1. Bi2SSeTe [R3m, #160], 2D sheet, 1 monolayer: HSE06@PBE (remark: doubtful) ionisation energy 6.27 eV
2. wurtzite ZnTe(11-20) slab, 6.5 Å thin film: GGA-PBE ionisation energy 5.49 eV [lab value: ZnTe (F-43m): ionisation energy 5.79 eV]
3. rutile TiO2 [P42/mnm], (100) surface, 11.5 Å film: HSEsol ionisation energy 8.75 eV [lab value: TiO2 (P42/mnm): ionisation energy 7.57 eV (single crystal, (001) face, UPS work function plus XPS valence-band edge)]
4. Mg2SnBr6 [C2/m, #12], 2D sheet, thickness of 2 layers: r²SCAN+D3(BJ) ionisation energy 6.45 eV
5. HfPt2Se5Te [Cm], (010) surface, 7.5 Å film: r2SCAN meta-GGA ionisation energy 5.44 eV
6. TiSiC2(11-20) slab [P3m1, #156], 6.5 Å thin film: GGA-PBEsol ionisation energy 4.32 eV
7. GeSnSSe(11-20) slab [R3m, #160], 4.0 Å thin film: GGA-PBEsol ionisation energy 4.86 eV
8. LiAlO2 [P41212], (001) surface, 14.1 Å film: revTPSS ionisation energy 6.32 eV